Computed values

Crystal; Symmetry; System; Method; Remark; ΔHf [eV/atom]; lab value
3R-tungsten disulfide; -; two-dimensional crystal, 1-layer; optB88-vdW; -; -0.96; -
Cu7Ni5Al4; P-43m; -; DFT-r2SCAN; -; -0.29; -
Ta2NbGe3Si3; C2; -; DFT-PBE; doubtful: it includes the strain energy of another functional's geometry; -0.34; -
thallium gallium telluride; I4/mcm; -; BLYP; -; -0.44; -
BaCaW2O8; I-4; -; DFT-PBE; -; -2.70; -
Ag2NiSn; P4/nmm; -; r2SCAN+rVV10; doubtful: it includes the strain energy of another functional's geometry; -0.01; -
MoReSe4; Cm; two-dimensional crystal, 1-layer; PBE+D3(BJ); -; -0.30; -
Sn2Si2S4Te3Se; -; two-dimensional crystal; PET-MAD-S 1.6 (machine-learned potential); -; -0.22; -
CdZn5Se5Te; Cm; -; PET-OMat-S+D3(BJ) (machine-learned potential); -; -0.58; -
A15 Mo3Si; Pm-3n; -; DFT-PBE; -; -0.32; formation enthalpy = -125.2 kJ/mol (298 K, combustion calorimetry)
rock-salt aluminum arsenide; -; -; rSCAN; doubtful: it includes the strain energy of another functional's geometry; -0.28; AlAs (zincblende, F-43m): formation enthalpy = -116.3 kJ/mol (300 K)
In8P3NAs4; R3m; -; DFT-PBEsol; -; -0.10; -